Computed values

[DFT-HSE06] CdCu₂GeTe₄ (No. 121), under an applied pressure of 0.5 GPa: theoretical band gap = 0.77 eV
[GW (G₀W₀@r²SCAN)] Ag₂HfLiNaS₄ (No. 111), +2% (001) biaxial strain: theoretical band gap = 3.03 eV
[DFT-PBEsol] palladium tetrafluoride (PdF₄) (No. 109): theoretical band gap = 0.83 eV
[DFT-PBEsol] mercury selenide (HgSe) (No. 154), under uniaxial strain of -0.75% in the [1-100] direction: theoretical band gap = 0.59 eV; vs experiment: unstrained HgSe (F-43m): band gap 0.0 eV (zero-gap material)
[HISS] C₃MoNbW (No. 38): theoretical band gap = 0.00 eV
[DFT (LDA)] silver aluminum telluride (AgAlTe₂) (No. 115), at the lattice parameters of AgGaTe₂: theoretical band gap = 0.51 eV; vs experiment: unstrained AgAlTe2 (I-42d): band gap 2.35 eV
[MS2] CoMoRu₂ (No. 123): theoretical band gap = 0.00 eV
[HSE12s] BaPtGa2 (R-3m): theoretical band gap = 0.00 eV
[DFT-HSE06] YScIn2N4 (R-3m), at 15 GPa: theoretical band gap = 3.14 eV
[DFT-HSE06] BePRb (No. 194): theoretical band gap = 1.58 eV
[LMBJ] cadmium germanium phosphide chalcopyrite: theoretical band gap = 1.66 eV; vs experiment: band gap 1.72 eV (chalcopyrite, 300 K, direct, undoped)
[r²SCAN+SOC] Au₃Sn (No. 59): theoretical band gap = 0.00 eV
[MS0] ORbTl (No. 160): theoretical band gap = 1.45 eV
[DFT-HSE06] AgCs₂CuMg₂Se₄ (No. 12): theoretical band gap = 3.24 eV
[HLE16] Sr3Ti2ZrO9 (P-3m1), -1.2% biaxial strain in the (0001) plane: theoretical band gap = 2.21 eV
[HSE12s] Ga₂NaRbSi₂ (No. 99): theoretical band gap = 0.00 eV
[PBEsol+DMFT] AlMn₂V (No. 225): theoretical band gap = 0.00 eV
[DFT (LDA)] ScAl3N4 (Amm2): theoretical band gap = 2.78 eV
[DFT-HSE06] N₄Nb₂TaZr (No. 156): theoretical band gap = 0.00 eV
[HSEsol] Cd₃HgS₂Te₂ (No. 156): theoretical band gap = 0.46 eV
[DFT-PBEsol] AgBi₃S₆ (No. 2), under uniaxial strain of +1.6% in the [010] direction, other dimensions fixed: theoretical band gap = 0.00 eV
[M08-HX] Sr2AuO2Br (R-3m), on the lattice of Sr2AgO2Br: theoretical band gap = 6.40 eV
[evGW0@r²SCAN] NaHgSbO4 (I-4): theoretical band gap = 3.07 eV
[DFT-HSE06] CsO₂PS (No. 71): theoretical band gap = 4.79 eV